wolframite InTaO4 (space group P2/c), Pt substituting for In, 12.5% Pt / HISS / calculated largest spacing between adjacent energy levels near the Fermi level: 2.931 eV / calculated HOMO-LUMO gap: 2.931 eV / net spin magnetisation per cell: 1 μ_B / largest atomic spin magnetic moment: 0.633 μ_B
TiAl3-type Pd$_{3}$In (space group I4/mmm) / DFT-LDA / DOS near E$_{F}$ (about ±0.4 eV): 0.558 states/eV per atom
epsilon-FeSi (space group P213) / WC (remark: doubtful: the gap is so narrow that the bands may be crossed or inverted) / calculated lowest direct band-gap energy E$_{dir}$: 0.161 eV [measured: smallest direct gap = 0.08 eV (single crystal, 4.2 K, infrared reflectivity and THz spectroscopy)]
SrTa$_{4}$O$_{11}$ (space group P6$_{3}$22), $\mathrm{Sb_{Ta}}$ (site 1 of 2), 1/8 substitution / optPBE-vdW / calculated largest spacing between adjacent energy levels near the Fermi level: 3.437 eV / calculated HOMO-LUMO gap: 3.437 eV
YNi$_{3}$ (space group C2/m), $\mathrm{Ta_{Y}}$ (16-fold site), 1/9 substitution / r2SCAN meta-GGA / cell parameter a: 8.500 Å / lattice parameter b: 4.907 Å / cell parameter along the c axis: 8.477 Å / average of the 16 shortest interatomic distances from the doping site: 2.908 Å / per-atom volume change ΔV/V$_{0}$: -1.629 %
Ta$_{3}$TiMo$_{5}$ (space group Cm) / PET-OMat-S (machine-learned potential) / V/N: 16.6 Å3/atom
Sr$_{2}$CuGe$_{2}$O$_{7}$ (space group P-42$_{1}$m), (100) facet, 8.3 Å thick / r2SCAN meta-GGA / electron affinity (EA): 3.70 eV
FeNiGe$_{4}$ (space group Cmmm) / DFT (PBEsol) / magnetic moment per atom: 0.15 μB per atom
sulphotsumoite (Bi$_{3}$Te$_{2}$S), $\mathrm{Ti_{Bi}}$ (next to 3 Bi), 1/18 substitution / DFT-LDA (remark: doubtful: it includes the strain energy of another functional's geometry) / substitution energy: 1.16 eV
Hf$_{2}$PtS$_{3}$Se$_{3}$, freestanding sheet / r2SCAN meta-GGA / electron affinity (EA): 4.79 eV
Ti$_{2}$NbAl$_{3}$ (space group P-3m1), (10-10) facet, 7.8 Å thick / PET-OMAD-S (machine-learned potential) / surface energy per unit area: 2.03 J/m²
Mg$_{2}$Rh$_{2}$Si (space group P4/mbm), $\mathrm{C_{i}}$ (q = 0), 40 atoms/cell / DFT (PBEsol) / DOS near E$_{F}$ (about ±0.4 eV): 0.313 states/eV per atom
MgAgSn (space group F-43m), $\mathrm{Mg_{Ag}}$ (q = 0), 24 atoms/cell / HSE06 hybrid DFT / DOS near E$_{F}$ (about ±0.4 eV): 0.292 states/eV per atom
CrPd8 (space group I4/mmm) / DFT (PBEsol) (remark: not the ground state) / V/N: 14.3 Å3/atom
InAl7P4As4 (space group Pm), Si substituting for P (site 2 of 4), 1 in 16 / HSE06 hybrid DFT (remark: doubtful: it includes the strain energy of another functional's geometry) / substitution energy: 3.02 eV
BaMgGe (space group P2$_{1}$3), (110) facet, 5.1 Å thick / HSE12s / ionization potential (IP): 2.52 eV
YTaO$_{4}$ (space group I4$_{1}$md), (110) facet, 4.9 Å thick / DFT (PBEsol) / surface energy per unit area: 0.73 J/m²
ScSb$_{3}$Se$_{4}$Te$_{2}$ (space group Pm), freestanding sheet, N = 2 layers / r²SCAN+D3(BJ) (remark: doubtful) / electron affinity (EA): 3.66 eV
NbMo$_{2}$ (space group P-3m1), (10-10) facet, 3.9 Å thick / r2SCAN meta-GGA / E$_{vac}$ − E$_{F}$: 3.94 eV
Zr$_{2}$WSi$_{2}$ (space group P4/mbm) / r2SCAN meta-GGA / V/N: 17.0 Å3/atom
SrLaIr$_{2}$Ge$_{4}$ (space group Amm2), (010) facet, 4.4 Å thick / r2SCAN meta-GGA / ⟨d$_{NN}$⟩: 2.626 Å / film thickness (nucleus to nucleus): 3.366 Å / shortest interatomic contact: 2.466 Å
HfPt$_{4}$Se$_{10}$ (space group P-3m1), $\mathrm{Pt_{i}}$ (q = 0), 45 atoms per supercell, pure elements as reference / PET-OMAD-S (machine-learned potential) (remark: doubtful: it includes the strain energy of another functional's geometry) / formation energy: 0.62 eV
InAl$_{4}$PSb$_{4}$ (space group I-4), (100) facet, 4.8 Å thick / MGGAC / ionization potential (IP): 5.26 eV
Mg4Pt2InAl (space group P-6m2) / DFT (PBEsol) / formation energy per atom: -0.59 eV atom⁻¹